Calculated properties

* ordered Hf₀.₅Ti₀.₅Si₂ (Amm2): LAK (remark: doubtful: it includes the strain energy of another functional's geometry) formation energy -0.4 eV per atom
* Dy₄Cr₃Si₆ (dysprosium chromium silicide) (R3̄m): GGA-PBE formation energy 0.1 eV per atom
* alpha-Sn (Fd3̄m): LDA (VWN) density of states within about 0.2 eV of the Fermi level 0.079 states/eV per atom
* SrBaHf2O6 (Cmmm), on the lattice of SrBaTi2O6: HSE calculated smallest direct gap 5.398 eV
* CuAlO2 (R3m): LDA lowest optical phonon at the zone centre (negative if imaginary) 41.94 cm⁻¹
* GaAlP2 (P-4m2): GFN1-xTB (tight binding) elastic constant C44 47.76 GPa
* cubic EuTiO₃, at 6 GPa: GGA-PBEsol (remark: doubtful) density of states within about 0.2 eV of the Fermi level 0.717 states/eV per atom, spin polarisation near the Fermi level 74.01 %
* β-LiPb: GGA-PBEsol volume 22 Å³ per atom; vs observed: volume 21.84 Å³/atom (diffraction)
* NbSiC₂ (P6₃mc): SevenNet-l3i5 (machine-learned potential) bulk modulus 179 GPa
* ordered In₀.₅Ga₀.₅P (P3m1), +1.5% shear strain between [11-20] and [1-100]: GGA-PBEsol lowest optical phonon at the zone centre (negative if imaginary) 60.20 cm⁻¹
* δ-GaSe (P6₃mc), -0.5% uniaxial strain along [11-20]: rev-vdW-DF2 calculated smallest direct gap 0.717 eV; vs observed: GaSe (P63mc): band gap 3.0 eV (film, 2 layers, 77 K, scanning tunnelling spectroscopy)
* ZrSSe, atomically thin sheet, +0.8% biaxial strain in its plane: WC+SOC hole mass (harmonic mean over directions) 0.184 m_e